{"compound": "Te2Se", "space_group": "P63mc", "system": "at 1.5 GPa", "method": "CHGNet 0.3.0+D3(BJ) (machine-learned potential)", "remark": "without LO-TO splitting", "highest Γ-point phonon frequency [1/cm]": 164}
{"compound": "RhTi₂", "space_group": "I4/mmm", "system": "under biaxial strain of -2.4% in the (001) plane", "method": "HISS", "remark": "without LO-TO splitting", "highest Γ-point phonon frequency [1/cm]": 382}
{"compound": "ferroelectric LiNbO₃", "system": "under biaxial strain of -1% in the (112̄0) plane", "method": "PBEsol", "remark": "without LO-TO splitting", "highest Γ-point phonon frequency [1/cm]": 881, "measured": "unstrained LiNbO3 (R-3): highest zone-centre phonon 738 cm⁻¹ (powder, Raman scattering)"}
{"compound": "AuO₂Rb₅Te", "space_group": "P4/mmm", "method": "r2SCAN", "remark": "without LO-TO splitting", "highest Γ-point phonon frequency [1/cm]": 584}
{"compound": "Al₂MgO₆Zn₂", "space_group": "R3m", "method": "SevenNet-l3i5 (machine-learned potential)", "remark": "without LO-TO splitting", "highest Γ-point phonon frequency [1/cm]": 675}
{"compound": "Cd₄SnTe₅", "space_group": "I4/mmm", "method": "PBEsol", "remark": "without LO-TO splitting", "highest Γ-point phonon frequency [1/cm]": 127}
{"compound": "PTa", "space_group": "Cmcm", "method": "PET-MAD-S 1.6 (machine-learned potential)", "remark": "without LO-TO splitting", "highest Γ-point phonon frequency [1/cm]": 448, "measured": "PTa (I41md): highest zone-centre phonon 411 cm⁻¹ (single crystal, Raman at room temperature)"}
{"compound": "AgPS", "space_group": "Pnma", "method": "PET-OMat-S (machine-learned potential)", "remark": "without LO-TO splitting", "highest Γ-point phonon frequency [1/cm]": 495}